First-principles data

When a (112̄0)-oriented ordered CdSe₀.₅Te₀.₅ surface (space group P3m1) (6.7 Å thick film) is calculated with HSE06@PBE, the computed VBM–CBM gap is 2.37 eV. When silicon-site phosphorus (P(Si)) (site 8 of 10) in ordered Sn₀.₂₅Ge₀.₁₂₅Si₀.₆₂₅ (space group Cm) (substituted fraction x = 1/30) is calculated with PET-MAD-S 1.6 (machine-learned potential), the substitutional energy is 0.38 eV. When a (100) slab of ScIn₃Te₄ (about 8 Å thick, with selenium in place of the outermost tellurium) is calculated with PW91, the ionisation energy is 5.49 eV. In experiments on bulk CsI (Pm-3m), the band gap is 6.4 eV (host lattice of activated phosphor). When a (001)-oriented rock salt caesium iodide surface (3.8 Å thick film) is calculated with HSE06@PBE, the computed VBM–CBM gap is 4.73 eV. When a (010)-oriented Li₂FeCoO₄ surface (space group C2/m) (4.2 Å thick film) is calculated with PBE+U, the magnetic moment is 0.88 Bohr magnetons per atom. We ran r2SCAN meta-GGA on a neutral Ni vacancy in NiO (space group R-3m) (28-atom cell) and found that its net spin magnetic moment per cell is 0.000 Bohr magnetons and its largest atomic spin magnetic moment is 1.573 Bohr magnetons. We ran DFT (PBEsol) on a (112̄0)-oriented Li₂Mg₄CoAu surface (space group R3̄m) (6.8 Å thick film) and found that its mean NN distance is 2.664 Å, its slab thickness d between the centres of the outermost atoms is 4.972 Å and its minimum nearest-neighbour distance is 2.521 Å. We ran DFT (PBE) on a neutral vacant barium site (Va(Ba)) in BaCd₂P₂ (space group P3̄m1) (30-atom cell, chemical potentials of the pure elements) (remark: doubtful) and found that its ΔEf is 4.48 eV. In the lab, LiNbO3 (R3c) shows an electron affinity of 1.5 eV. When a (112̄0)-oriented ferroelectric lithium metaniobate surface (5.2 Å thick film) is calculated with DFT (PBE), the EA is 2.77 eV. When Ca₂TiGeN₄ (space group I4̄) is calculated with DFT-LDA, the V/N is 13.3 Å3/atom. We ran PW91 on a (101̄0)-oriented SrCa₂F₆ surface (space group P3̄m1) (10.2 Å thick film) and found that its ionisation energy is 6.90 eV. We ran HSE06@PBE on BiSb₃Se₃Te₃ (space group Cm) and found that its computed VBM–CBM gap is 0.31 eV. When a (100)-oriented Ni₂InBi surface (space group Pmn2₁) (6.0 Å thick film) is calculated with DFT (PBEsol), the mean NN distance is 2.546 Å, the slab thickness d between the centres of the outermost atoms is 4.528 Å and the minimum nearest-neighbour distance is 2.457 Å. When ε-titanium(II) oxide is calculated with rev-vdW-DF2 (remark: doubtful), the DOS within ~0.4 eV of EF is 0.182 states/eV per atom. When a nanosheet of TiSSe (space group P6₃mc) (number of layers: 4) is calculated with r2SCAN+rVV10 (remark: doubtful), the EA is 5.79 eV. When N substituting for O (next to 3 In and 1 Zn) in CdZnIn4O8 (space group F-43m) (12.5% N) is calculated with DFT (PBEsol), the net spin magnetic moment per cell is 1 Bohr magnetons and the largest atomic spin magnetic moment is 0.433 Bohr magnetons. We ran DFT (PBEsol) on tellurium-site iodine (I(Te)) in ordered ZnS₀.₂₅Se₀.₅Te₀.₂₅ (space group Pmm2) (substituted fraction x = 1/4) and found that its cell length a is 4.009 Å, its b is 4.067 Å, its c-axis length is 11.40 Å, its average distance from the dopant site to its 4 nearest neighbors is 2.780 Å and its per-atom volume change ΔV/V0 is 1.416 %. When the (10-10) surface of WAl5 (space group P6322) (4.2 Å film) is calculated with r2SCAN meta-GGA, the E_vac − EF is 4.57 eV. When InAsSb₂Se₂Te₄ (space group Imm2) is calculated with DFT (PBE) (remark: doubtful: it includes the strain energy of another functional's geometry), the enthalpy of mixing ΔH_mix from the Imm2 end members InSbSeTe₂ and AsSbSeTe₂ is 31.55 meV atom⁻¹. As measured, the (110) surface of ZnSe (F-43m) has an ionisation energy of 6.82 eV ((110) face). We ran PBEsol+D3(BJ) on a (110)-oriented zinc blende ZnSe surface (8.0 Å thick film) and found that its ionisation energy is 5.86 eV. We ran r2SCAN meta-GGA on a (001)-oriented orthorhombic palladium monogermanide surface (12.4 Å thick film) and found that its E_vac − EF is 4.57 eV. When Ge₉Si₂₆P (space group R3m) is calculated with DFT (PBEsol), the computed HOMO-LUMO gap is 0.000 eV. We ran HSEsol on ordered MoSSe₀.₅Te₀.₅ (space group P3m1) and found that its computed largest energy gap near the Fermi level is 0.764 eV and its computed HOMO-LUMO gap is 0.764 eV. We ran DFT (PBE) on a neutral Ti-on-In antisite in Ti2InC (space group P63/mmc) (32-atom cell) and found that its DOS within ~0.4 eV of EF is 0.530 states/eV per atom. Experimentally, CuI (F-43m) has a = 6.054 Å (zincblende) and a density of 5.62 g/cm³ (cubic). When marshite (copper monoiodide) is calculated with r2SCAN meta-GGA, the cell length a is 6.023 Å, the density is 5.790 g/cm³, the mean NN distance is 2.608 Å and the minimum nearest-neighbour distance is 2.608 Å. When a (101̄1)-oriented carbon surface (space group R3̄) (slab thickness 13.4 Å, H-passivated) is calculated with HSE06@PBE, the ionisation energy is 4.55 eV. We ran PBE+D3 on indium-site tin (Sn(In)) (site 1 of 2) in gamma-indium(II) selenide (space group R3m) (substituted fraction x = 1/14) (remark: doubtful: it includes the strain energy of another functional's geometry) and found that its substitutional energy is 0.91 eV. We ran DFT (PBE) on a (112̄0)-oriented ordered ZnS₀.₅Se₀.₅ surface (space group P3m1) (3.9 Å thick film) and found that its mean NN distance is 2.304 Å, its slab thickness d between the centres of the outermost atoms is 2.497 Å and its minimum nearest-neighbour distance is 2.268 Å. We ran AM05 on ZnFe₇ (space group P4/mmm) (pair in the middle configuration) and found that its DOS within ~0.4 eV of EF is 0.954 states/eV per atom, its spin polarisation near the Fermi level is -14.37 %, its net spin magnetic moment per cell is 33.2 Bohr magnetons and its largest atomic spin magnetic moment is 2.394 Bohr magnetons. We ran r2SCAN meta-GGA on a (110)-oriented ordered Sc₀.₅Al₀.₅N surface (space group P4/mmm) (6.4 Å thick film) and found that its ionisation energy is 3.69 eV. We ran DFT (PBE) on a (010)-oriented Ba₂LaNbO₆ surface (space group C2/m) (9.2 Å thick film) and found that its EA is 2.91 eV. When a (110)-oriented zirconium disilicide surface (space group Fddd) (8.8 Å thick film) is calculated with DFT (PBE), the DOS within ~0.2 eV of EF is 0.596 states/eV per atom.